DFT results

[DFT (r2SCAN)] IrNi3H [Pm-3m]: K0 = 249 GPa
[r2SCAN+rVV10] Zn4TlAs3 [P4/mmm]: K0 = 47 GPa
[DFT (PBE)] CuOs9 [P-6m2]: K0 = 349 GPa
[DFT (r2SCAN)] Zn3PtRhNa [P6/mmm]: K0 = 93 GPa
[DFT (r2SCAN)] In3Th [Pm-3m]: K0 = 72 GPa
[r2SCAN+rVV10] Pb2Pt [Fm-3m]: K0 = 85 GPa
[DFT (r2SCAN)] CrMoVScC4 [P3m1], spin-paired calculation: K0 = 291 GPa
[r2SCAN+rVV10] HoLiS2 [R-3m]: K0 = 55 GPa
[DFT (r2SCAN)] MoP [P-6m2]: K0 = 230 GPa; vs expt.: bulk modulus = 213 GPa (WC-type hexagonal, powder, 300 K, high-pressure synchrotron XRD)
[r2SCAN+rVV10] ScRbF4 [Cmcm]: K0 = 28 GPa
[DFT (r2SCAN)] CoCrB [Pnma]: K0 = 222 GPa
[r2SCAN+rVV10] Mo4RbO12 [C2/m]: K0 = 52 GPa
[DFT (r2SCAN)] ScMgNi2 [Fm-3m]: K0 = 108 GPa
[DFT (r2SCAN)] BiRbF4 [P4/mmm]: K0 = 62 GPa
[DFT (r2SCAN)] Al2Ga2Eu [I4/mmm]: K0 = 66 GPa
[DFT (PBE)] rocksalt VC [Fm-3m]: K0 = 308 GPa